Crystal & Space group & Case & Functional & Result & expt. \\
\hline
Ca$_2$Hf$_5$O$_{12}$ & P1 & - & DFT-PBE & V/N 12.8 A^3/atom & - \\
Pa$_4$U & C2/m & - & DFT-r2SCAN & ΔE$_f$ 0.06 eV per atom & - \\
NpOsPt & R3m & - & DFT-PBE & maximum local moment m$_{max}$ 3.59 μ_B; magnetic polarization J 0.74 T; absolute DOS spin polarization at E$_F$ 75 %; energy advantage of parallel spin alignment over the best alternative arrangement 6 meV per magnetic atom & - \\
Cr$_2$NbN$_3$ & Immm & - & DFT-r2SCAN & magnetization M 0.77 μB/atom & - \\
LiV$_2$O$_4$ & P2/m & - & r2SCAN+U & ΔE$_f$ -2.38 eV per atom & - \\
K$_5$As$_2$O$_4$(N$_3$)$_3$ & P1 & gap: HSE06, wavelength: 589, thickness: 500 & r2SCAN+rVV10 with independent particles and HSE06's gap & high-frequency dielectric constant ε$_∞$ in the independent-particle approximation 3.04 & - \\
ScMnCo & Imma & - & DFT-r2SCAN & ΔE$_f$ -0.23 eV per atom & - \\
Zn(BF4)2 & P-3 & - & r2SCAN+rVV10 & V/N 11.5 A^3/atom & - \\
Cs2KYF6 & Fm-3m & - & DFT-r2SCAN & V/N 21.0 A^3/atom & volume = 21.06 Å³/atom (diffraction) \\
Y$_3$Ga$_4$ & Cmcm & - & DFT-PBE & V/N 22.5 A^3/atom & - \\
NiMnO$_2$(OH) & Cmc2$_1$ & - & r2SCAN+U & V/N 9.2 A^3/atom & - \\
GdThC2Br & Cm & - & r2SCAN+rVV10 & V/N 19.9 A^3/atom & - \\
EuMgF$_4$ & Cmc2$_1$ & - & r2SCAN+rVV10 & crystallographic density D$_x$ 5.34 g/cm^3; decomposition energy (negative if stable) 22 meV per atom; energy of cohesion 5.28 eV per atom & EuMgF4 (Cmcm): density = 5.21 g/cm³ (X-ray density, X-ray powder diffraction) \\
LiPtAs & P2$_1$3 & - & DFT-r2SCAN & crystallographic density D$_x$ 8.27 g/cm^3; energy of cohesion 3.90 eV per atom; DOS at the Fermi level 0.28 per eV per atom & - \\
Li$_4$Co$_3$O$_7$ & P1 & - & r2SCAN+U & crystallographic density D$_x$ 4.66 g/cm^3 & - \\
K$_3$AuH$_5$ & I4/mcm & - & DFT-r2SCAN & ΔE$_f$ -0.20 eV per atom & - \\
V2MnCoB4 & Pmm2 & - & DFT-r2SCAN & maximum local moment m$_{max}$ 2.50 μ_B; magnetic polarization J 0.00 T; absolute DOS spin polarization at E$_F$ 0.0 %; energy advantage of parallel spin alignment over the best alternative arrangement -5 meV per magnetic atom & - \\
Mn$_8$Ni$_3$Zn$_5$ & Pm-3m & - & DFT-r2SCAN & maximum local moment m$_{max}$ 3.73 μ_B; magnetic polarization J 1.74 T; absolute DOS spin polarization at E$_F$ 18 %; energy advantage of parallel spin alignment over the best alternative arrangement 23 meV per magnetic atom & - \\
Fe7NiRh & P1 & - & DFT-r2SCAN & ΔE$_f$ -0.08 eV per atom & - \\
cubic Sr$_2$CrSbO$_6$ & - & - & r2SCAN+U & crystallographic density D$_x$ 6.02 g/cm^3; decomposition energy (negative if stable) 8 meV per atom & - \\
LiB$_3$O$_5$ & P1 & - & r2SCAN+D4 & crystallographic density D$_x$ 2.76 g/cm^3; decomposition energy (negative if stable) 71 meV per atom & LiB3O5 (Pna21): density = 2.47 g/cm³ (single crystal) \\
U$_2$NiC$_3$ & P4/nmm & - & DFT-r2SCAN & maximum local moment m$_{max}$ 1.32 μ_B; magnetic polarization J 0.56 T; absolute DOS spin polarization at E$_F$ 57 %; energy advantage of parallel spin alignment over the best alternative arrangement 6 meV per magnetic atom & - \\
LiPaO$_3$ & P6$_3$/mmc & - & DFT-r2SCAN & bulk modulus B 194 GPa & - \\
Ar2K3F3 & I4/mmm & - & DFT-HSE06 & calculated E$_{gap}$ 7.03 eV & - \\